| Crystal | Space group | Case | Functional | Remark | Result | observed |
|---|---|---|---|---|---|---|
| Al4SeS3 | P3m1 | - | PBE+D3(BJ) | - | mean atomic volume 22 Å^3/atom | - |
| MnFePtNi5 | P4/mmm | -1% biaxial strain in the (100) plane | DFT (PBEsol) | - | c lattice constant 7.041 Å; D_calc 10.94 g/cm3; mean distance to the closest neighbouring atom 2.485 Å; minimum first-shell distance around Ni 2.464 Å; longest Ni–neighbour distance in the first coordination sphere 2.568 Å; out-of-plane strain normal to (100) 1.135 % | - |
| Ti4Al2CN | P-3m1 | -1.5% biaxial strain in the (0001) plane | DFT (PBEsol) | - | mean atomic volume 13 Å^3/atom | - |
| AgCuIn2 | P4mm | - | DFT-LDA | - | mean density of states in a window of roughly ±0.2 eV centred on EF 0.369 states/eV per atom | - |
| Pt5IrGe2Si | Pm | - | MACE-MPA-0 (machine-learned potential) | without LO-TO splitting | highest Γ-point phonon frequency 370 cm-1 | - |
| L10 FePd | P4/mmm | at 10 GPa | DFT (PBEsol) | - | mean density of states in a window of roughly ±0.2 eV centred on EF 0.578 states/eV per atom; average band velocity magnitude at EF 4.881 10⁵ m/s; electron spin polarization in an energy window around EF -56.01 %; highest spin moment of any atom 2.808 μ_B | FePd (P4/mmm) at ambient pressure: ordered moment 3.01 μB (for Fe, extrapolated from room temperature to 0 K, by neutron diffraction) |
| Hg3SeTe2 | P3m1 | - | PET-OMAD-S (machine-learned potential) | - | Voigt–Reuss–Hill shear modulus 11.81 GPa; E_Hill 32.44 GPa; second-order elastic constant C11 62.78 GPa; second-order elastic constant C12 33.81 GPa; second-order elastic constant C13 30.40 GPa; second-order elastic constant C33 69.97 GPa | - |
| SrNi2Ge2 | I4/mmm | on the lattice of LaNi2Ge2 | DFT (PBEsol) | - | mean distance to the closest neighbouring atom 2.520 Å; average of the 18 shortest interatomic distances from the Sr site 3.255 Å | - |
| Heusler Ni2MnIn | - | -2.4% biaxial strain in the (001) plane | DFT (PBE) | - | mean atomic volume 14 Å^3/atom | unstrained Ni2MnIn (Fm-3m): volume 13.96 Å³/atom (diffraction) |
| high-temperature clinopyroxene LiCrSi2O6 | - | spins alternating (001) planes | DFT (PBE) | - | magnetic moment per atom 0.0 μB/atom | - |
| BaCd2P2 | P-3m1 | +1% biaxial strain in the (11-20) plane, other dimensions held | DFT (PBE) | doubtful | ε(0) 25 | - |
| HfZrSe2Te2 | - | sheet | WC | - | mean density of states in a window of roughly ±0.2 eV centred on EF 0.166 states/eV per atom | - |